As measured, NbCo3 (phase not stated) has a formation enthalpy of -14.1 kcal/mol (298 K).
Task: estimate the PBEsol result for NbCo3 [R-3m].
Answer: heat of formation -0.23 eV/atom

Experimentally, LiTaO3 (R3c) has a band gap of 4.53 eV (powder, diffuse reflectance).
Q: What does HSE06@PBE give for LiTaO3 [Cmcm]?
A: The calculated E_gap is 5.57 eV.

Task: estimate the PBEsol result for ZnAl2O4 [P-42m].
Answer: lowest optical phonon frequency at Γ (imaginary shown as negative) 162.1 cm^-1

Task: estimate the MS-B86bl result for RbKHgSb [P-3m1].
Answer: mean atomic volume 41.1 Å^3/atom

Q: What does PBEsol give for Ag3In2 [Fddd]?
A: The heat of formation is 0.02 eV/atom.

Q: What does HSEsol+SOC give for Lu2AlSi2 [Immm]?
A: The calculated E_gap is 0.00 eV.

Task: estimate the AM05 result for ullmannite-type PdSbSe.
Answer: mean density of states in a window of roughly ±0.4 eV centred on EF 0.418 states/eV per atom

Q: What does LDA (VWN) give for LaAuCdAs2 [P3m1]?
A: The mean density of states in a window of roughly ±0.2 eV centred on EF is 0.052 states/eV per atom.